With PBEsol, we obtain for Ta2NbN3(10-10) surface in P-62m, no. 189 (4.5 Å thick film) a computed band gap of 0.00 eV.
With PBE, we obtain for ZrN(10-10) surface in P6_3/mmc, no. 194 (8.3 Å thick film) a mean nearest-neighbour (NN) spacing of 2.242 Å, a film thickness (nucleus to nucleus) of 6.913 Å and a shortest interatomic contact of 2.206 Å.
With PBEsol, we obtain for a thin film exposing the (10-10) face of Ti (around 10 Å in thickness) an a of 2.900 Å, a b of 4.585 Å, a mean nearest-neighbour (NN) spacing of 2.805 Å and a height difference Δz between the highest and lowest atoms of 8.239 Å.
With PBEsol, we obtain for MoRh(11-20) surface in P-6m2, no. 187 (4.1 Å thick film) an E_vac − EF of 4.58 eV.
Calculations on orthorhombic Ta3N5 with PBEsol yield a formation energy from the elements of -1.18 eV per atom. In the lab, Ta3N5 (Cmcm) shows a formation enthalpy of -849.8 kJ/mol (powder, high-temperature oxide melt drop solution calorimetry).
Calculations on N_O (site 3 of 6) in ordered Al1.5Ga0.5O3 in Cm, no. 8 (1-in-24 replacement) with LAK (remark: doubtful: it includes the strain energy of another functional's geometry) yield a substitution energy of 5.73 eV.
With PBE, we obtain for ordered Sn2.5Ge0.5N4 in Pm, no. 6 (remark: doubtful: it includes the strain energy of another functional's geometry) a formation energy from the elements of 0.30 eV per atom.
Calculations on the (110) surface of CdO in F-43m (7.2 Å film) with HSE06 yield a computed band gap of 1.75 eV. As measured, bulk CdO (Fm-3m) has an optical gap of 2.5 eV (direct).
With EAM (force field), we obtain for TaW(110) surface in Cmme, no. 67 (6.6 Å thick film) a surface energy of 2.64 J m-2.
With PBEsol, we obtain for TaIrSi in Pnma, no. 62 a density of electronic states g(E) within roughly 0.4 eV on either side of the Fermi level of 0.315 states/eV per atom.
Calculations on the (001) surface of rock-salt MgS in Fm-3m (13.1 Å film) with r²SCAN+rVV10 yield a computed band gap of 3.34 eV.
Calculations on the (10-10) surface of wurtzite CdS in P63mc (14.5 Å film) with PBE yield an electron affinity (EA) of 4.60 eV. Experiment gives CdS (P63mc) an electron affinity of 4.8 eV (single crystal, photoemission).
Calculations on a (110) film of InP (about 12 Å thick) with HSE06@PBE yield an IP of 5.56 eV.
With PBEsol, we obtain for LaAl6 in P4/nbm a density of electronic states g(E) within roughly 0.4 eV on either side of the Fermi level of 0.285 states/eV per atom.
Calculations on a 2D sheet of ordered Cd0.5Zn0.5Cl2 with HSE06 yield a computed band gap of 5.50 eV.
With PBE+D3(BJ), we obtain for a sheet of WTe2 in Pmn21 (1 layer) a cleaving energy of 0.57 J m-2.